First-principles data

cubic AlFeRu2 [Fm-3m] | LDA (remark: not the ground state; without LO-TO splitting) | highest zone-center phonon frequency: 353 cm-1
monoclinic Bi2SbS2 [C2/m], +4.5% biaxial strain in the (001) plane, other dimensions held | HSE06 | mean distance to the nearest neighbour: 2.609 Å | shortest distance from Sb to its first shell of neighbours: 2.829 Å | longest distance from Sb to its first shell of neighbours: 3.922 Å
triclinic C20H20F6O4PS12 [P-1] | HSE06+D3(BJ) | volume: 11.7 Å³/atom; vs lab value: volume = 12.20 Å³/atom (293 K, diffraction)
orthorhombic SnBaS3 [Cmcm] | HLE17 (remark: doubtful: the gap is so narrow that the bands may be inverted) | mean electron effective mass: 0.21 m_e
triclinic C18H4F4N4Te4 [P-1] | LDA (remark: doubtful: it relaxed to a cell whose proportions differ from the given one's by over 8%) | hole mass (harmonic mean over directions): 1.806 m_e
hexagonal CdPbZr4C2 [P-6m2] | MS-B86bl | density of states within about 0.2 eV of the Fermi level: 0.474 states/eV per atom
hexagonal WTi5 [P6/mmm] | r2SCAN | density: 7.059 g/cm³ | mean distance to the nearest neighbour: 2.666 Å | lattice constant a: 4.580 Å | lattice constant c: 5.479 Å | mean distance from the W site to its 14 nearest neighbours: 2.923 Å
B2 PbS, at 1.5 GPa | LDA | calculated band gap: 0.00 eV; vs lab value: PbS (cubic, Fm-3m) at ambient pressure: band gap = 0.41 eV (298 K)
orthorhombic Zn5Ag [Cmmm], +2.4% biaxial strain in the (001) plane, other dimensions held | PET-OMat-S (machine-learned potential) | energy relative to the unstrained cell: 7.885 meV/atom | mean in-plane stress, positive in tension: 3.148 GPa
tetragonal Pb3PdSr [I4mm], on the lattice of SrPdSn3 | PBEsol | bulk modulus: 87 GPa
tetragonal Al2NiIr2CrTi2 [P-4m2] | PBEsol | density of states within about 0.2 eV of the Fermi level: 0.544 states/eV per atom | spin polarisation near the Fermi level: -32.54 % | largest spin moment on one atom: 1.405 μB | magnetocrystalline anisotropy (positive for an easy axis): -0.051 meV/atom | magnetocrystalline anisotropy per volume (positive for an easy axis): -0.612 MJ/m³ | orbital moment of the most magnetic element: 0.034 μB
tetragonal Sc4CGa2 [I4/mmm] | PBEsol | formation energy: -0.56 eV/atom
tetragonal Ru2MoNb3 [P4/mmm] | SevenNet-0 (machine-learned potential) | formation energy: -0.21 eV/atom
MgRh4In3 [Cmmm] | PET-OMAD-S (machine-learned potential) | formation energy: -0.49 eV/atom
trigonal GeBi2Sb2Se7 [P-3m1] | LDA | lowest optical phonon at the zone centre (negative if imaginary): 19.15 cm⁻¹
hexagonal CuAu2Y3Mg3 [P-62m], +2.4% biaxial strain in the (11-20) plane | PBEsol | density of states within about 0.2 eV of the Fermi level: 0.790 states/eV per atom | energy relative to the unstrained cell: 7.352 meV/atom | mean in-plane stress, positive in tension: 2.238 GPa
tetragonal AgEuSeF [P4/nmm] | HSE06 | net magnetic moment: 1.75 μB/atom
tetragonal NiCo5Ir4 [P4/mmm] | BEEF-vdW | density of states within about 0.2 eV of the Fermi level: 1.493 states/eV per atom | spin polarisation near the Fermi level: -17.28 % | largest spin moment on one atom: 1.628 μB
rhombohedral NbKO3, +0.75% shear strain between [11-20] and [1-100] | PBEsol | mean electron effective mass: 0.65 m_e
Al5PSb4 [R3m] | r2SCAN+rVV10 | hole mass (harmonic mean over directions): 0.229 m_e
cubic Sc3As4 [I-43d] | PBEsol | density: 5.486 g/cm³ | mean distance to the nearest neighbour: 2.760 Å | lattice constant a: 8.073 Å | mean distance from the Sc site to its 8 nearest neighbours: 2.795 Å
monoclinic C2N2O6S2 [C2/c], at 4.5 GPa | HSE06+D3(BJ) | calculated band gap: 5.28 eV
TaRh [Pm-3m], on the lattice of ScRh | PBEsol+SOC | density of states within about 0.2 eV of the Fermi level: 1.474 states/eV per atom
hexagonal Co5NiGe3 [P63/mcm] | PBEsol+SOC | density of states within about 0.4 eV of the Fermi level: 1.092 states/eV per atom | largest spin moment on one atom: 0.522 μB | largest orbital moment on one atom, in size: 0.047 μB